Simulation summary

Formula, Symmetry, Functional, Result, expt.
SrPtBi2, No. 65, PET-OMAD-S (machine-learned potential), Voigt–Reuss–Hill shear modulus 13.82 GPa; Hill Young's modulus EH 37.75 GPa; νH 0.366; polycrystalline longitudinal sound velocity 2.572 km/s; transverse sound velocity vt of the polycrystalline aggregate 1.183 km/s; Debye temperature ΘD from the average sound velocity 128.5 K, "SrPtBi2 (orthorhombic LuNiSn2-type, Pnma): Debye temperature = 173 K (ceramic, calorimetric, low-temperature heat capacity)"
PdAg7, No. 225, GFN1-xTB (tight binding), Voigt–Reuss–Hill shear modulus 25.16 GPa; Hill Young's modulus EH 70.42 GPa; C11 137.8 GPa; C12 106.2 GPa; C44 34.36 GPa; νH 0.400, -
Al5Sb3Se3, Pmm2, PET-MAD-S 1.6 (machine-learned potential), Voigt–Reuss–Hill shear modulus 20.90 GPa; Hill Young's modulus EH 52.61 GPa; νH 0.259; polycrystalline longitudinal sound velocity 4.051 km/s; transverse sound velocity vt of the polycrystalline aggregate 2.311 km/s; Debye temperature ΘD from the average sound velocity 250.5 K, -
CuInSSe, No. 9, PET-OMAD-S (machine-learned potential), Voigt–Reuss–Hill shear modulus 21.61 GPa; Hill Young's modulus EH 58.39 GPa; max. Γ phonon freq. (computed cell) 302.1 1/cm; νH 0.351; polycrystalline longitudinal sound velocity 4.186 km/s; transverse sound velocity vt of the polycrystalline aggregate 2.005 km/s, -
MgPt4ZnSb, No. 123, PET-OMat-S (machine-learned potential), Voigt–Reuss–Hill shear modulus 51.42 GPa; Hill Young's modulus EH 137.9 GPa; C11 191.1 GPa; C12 134.9 GPa; C13 112.8 GPa; C33 195.7 GPa, -
BaAg2SnS2Se2, No. 5, PET-OMat-S+D3(BJ) (machine-learned potential), Voigt–Reuss–Hill shear modulus 15.27 GPa; Hill Young's modulus EH 40.38 GPa; νH 0.322; polycrystalline longitudinal sound velocity 3.247 km/s; transverse sound velocity vt of the polycrystalline aggregate 1.664 km/s; Debye temperature ΘD from the average sound velocity 187.1 K, -
InGa4P3As2, I-4m2, GFN1-xTB (tight binding), Voigt–Reuss–Hill shear modulus 30.54 GPa; Hill Young's modulus EH 79.27 GPa; C11 114.9 GPa; C12 29.26 GPa; C13 50.45 GPa; C33 97.93 GPa, -
BaEu4La, No. 123, SevenNet-l3i5 (machine-learned potential), Voigt–Reuss–Hill shear modulus 5.14 GPa; Hill Young's modulus EH 13.60 GPa; C11 20.61 GPa; C12 5.14 GPa; C13 11.75 GPa; C33 18.66 GPa, -
Au2Hg2Sc2TeS5, P1, PET-OMAD-S (machine-learned potential), Voigt–Reuss–Hill shear modulus 11.90 GPa; Hill Young's modulus EH 31.32 GPa; νH 0.317; polycrystalline longitudinal sound velocity 2.581 km/s; transverse sound velocity vt of the polycrystalline aggregate 1.337 km/s; Debye temperature ΘD from the average sound velocity 153.7 K, -
SrMg6In2, No. 123, PET-OMat-S (machine-learned potential), Voigt–Reuss–Hill shear modulus 14.54 GPa; Hill Young's modulus EH 38.08 GPa; C11 46.90 GPa; C12 22.01 GPa; C13 29.87 GPa; C33 43.41 GPa, -
Li2MgBr2Cl2, No. 65, WC, Voigt–Reuss–Hill shear modulus 14.73 GPa; Hill Young's modulus EH 36.76 GPa; max. Γ phonon freq. (computed cell) 370.9 1/cm; formation energy referenced to the Cmmm phases of Li2MgBr4 and Li2MgCl4 7.253 meV/atom; νH 0.248; polycrystalline longitudinal sound velocity 3.822 km/s, -
AgHgPO4, Pc, PBEsol, Voigt–Reuss–Hill shear modulus 12.11 GPa; Hill Young's modulus EH 33.20 GPa; νH 0.371; polycrystalline longitudinal sound velocity 3.082 km/s; transverse sound velocity vt of the polycrystalline aggregate 1.397 km/s; Debye temperature ΘD from the average sound velocity 188.4 K, -